Computed values

According to PBE+D3(BJ), ordered MoSe0.5Te1.5 [P3m1, No. 156] (+2% uniaxial strain along [11-20], other dimensions held) has an E(ε) − E(0) of 3.900 meV/atom and a uniaxial stress (tension positive) of 2.657 GPa.
According to DFT-PBEsol, MoSi2-type Au2Al [I4/mmm, No. 139] has a unit-cell parameter a of 3.330 Å, a unit cell dimension c of 8.724 Å, a ρ of 14.45 g cm⁻³, a mean nearest-neighbor separation of 2.724 Å, a shortest Al nearest-neighbour distance of 2.724 Å and a distance from aluminum to the furthest atom in its first coordination sphere of 3.330 Å.
At the DFT-r2SCAN level, In2Y3Al3N8 [Pm] shows a computed VBM–CBM gap of 1.3 eV.
According to DFT (LDA), ordered Hf0.375Ti0.625N [Pmmm, No. 47] has a density of states within about 0.4 eV of the Fermi energy of 0.414 states/eV per atom.
According to DFT-PBEsol, TaSb2VO10 [Amm2, No. 38] (+1.5% biaxial strain in the (010) plane) (remark: doubtful) has a directionally averaged hole effective mass (harmonic mean) of 5.744 m0.
At the DFT-PBEsol level, CdBa2Ca2Pd3O8 [P4/mmm, No. 123] shows a density of states within about 0.4 eV of the Fermi energy of 0.266 states/eV per atom.
At the PET-OMat-S+D3(BJ) (machine-learned potential) level, ordered Mg0.5Zn0.5Se [P3m1, No. 156] shows a θ_D from elastic constants of 244.8 K.
According to SCAN, AlNbO2Se2 [Cmmm, No. 65] has a density of states within about 0.2 eV of the Fermi energy of 0.339 states/eV per atom.
At the DFT-PBEsol level, fluorite magnesium fluoride (-3% uniaxial strain along [110]) (remark: without LO-TO splitting) shows an ω_max(Γ) of 396 cm⁻¹. Measurements on unstrained MgF2 (rutile, P42/mnm) find a highest zone-centre phonon of 511.2 cm⁻¹ (single crystal, 300 K, Raman spectroscopy).
At the DFT (LDA) level, Co3Pd3Sn2 [R3m, No. 160] shows a mean atomic volume of 14 Å^3/atom.
At the PBE+rVV10L level, LaPdGa2 [Cmmm] (-1% uniaxial strain along [001]) shows a computed VBM–CBM gap of 0.0 eV.
According to PET-OMat-S+D3(BJ) (machine-learned potential), AlIn3PSb3 [R3m] has a bulk elastic modulus of 49 GPa.
According to DFT-PBE, BaLi2SnSe4 [P-421m, No. 113] has a ρ of 3.968 g cm⁻³, a mean nearest-neighbor separation of 2.670 Å, a unit-cell parameter a of 6.477 Å and a unit cell dimension c of 11.68 Å.
According to AM05, YScGaN3 [P3m1, No. 156] has a computed minimum direct energy gap of 1.732 eV.
At the rigid-ion Morse (force field) level, ScAl3O6 [R3, No. 146] shows a single-crystal elastic constant C44 of 100.2 GPa, a VRH Poisson's ratio of 0.305, a longitudinal acoustic velocity (polycrystalline average) of 9.975 km s⁻¹, a transverse wave speed c_T in a polycrystalline solid of 5.288 km s⁻¹ and a θ_D from elastic constants of 839.2 K.
According to MACE-MPA-0 (machine-learned potential), yttrium nickel borocarbide (YNi2B2C) [I4/mmm, No. 139] has a mean atomic volume of 11 Å^3/atom.